First-principles data

BaCaZr2O6 (space group Cmcm) by r2SCAN => mass density 5.41 g cm⁻³, decomposition energy (negative if stable) 49 meV atom⁻¹, cohesive energy per atom 6.80 eV atom⁻¹
lead sulfite (space group Pnma) by HSE06 => calculated electronic band gap 5.04 eV
ordered Ge0.2Si0.8O2 (space group P4/mcc) by r2SCAN => mass density 2.20 g cm⁻³, decomposition energy (negative if stable) 44 meV atom⁻¹, cohesive energy per atom 6.13 eV atom⁻¹
ScMgGe (space group P-62m) by r2SCAN => largest site-resolved magnetic moment 0.44 μB, volume magnetization μ_0M 0.19 T, Fermi-level spin polarization magnitude 42 %, ferromagnetic stabilization energy relative to the lowest competing magnetic order 35 meV per magnetic atom
half-Heusler ZrPtSn, temperature: 1600 by PET-MAD, by classical dynamics => average linear CTE (300–1600 K, MD with a universal MLIP) 8.3 10⁻⁶/K
Cu3GaHfSe4 (space group P-43m) by r2SCAN => magnetic moment 0.00 μ_B/atom
Ho3Au4 (space group R-3) by PBE => mass density 13.62 g cm⁻³, decomposition energy (negative if stable) 10 meV atom⁻¹, total DOS at the Fermi energy 0.50 per eV per atom
Fr5Cu4O9 (space group Immm) by r2SCAN => E_f -1.05 eV atom⁻¹
BeMnAl2O6 (space group P21) by r2SCAN+U => largest site-resolved magnetic moment 2.51 μB, volume magnetization μ_0M 0.00 T, ferromagnetic stabilization energy relative to the lowest competing magnetic order -7 meV per magnetic atom
vacancy-ordered double perovskite rubidium hexachlorotellurate (space group Fm-3m) by r2SCAN => V/N 30.4 Å³/atom; vs measured: volume = 29.77 Å³/atom (diffraction)
SrAs (space group P-62m) by HSE06 => calculated electronic band gap 0.66 eV
Ca3Fe2O5 (space group Imm2) by r2SCAN+U => V/N 12.8 Å³/atom
KPtAs (space group P21/c) by r2SCAN => E_f -0.65 eV atom⁻¹
thallium hexachlorostannate (space group Fm-3m) by r2SCAN => bulk modulus B 18 GPa
CsCd4As3 (space group P4/mmm) by r2SCAN+rVV10 => mass density 6.14 g cm⁻³, cohesive energy per atom 2.27 eV atom⁻¹
CaTiN2 (space group P4/nmm) by rev-vdW-DF2 => mass density 3.60 g cm⁻³, decomposition energy (negative if stable) -70 meV atom⁻¹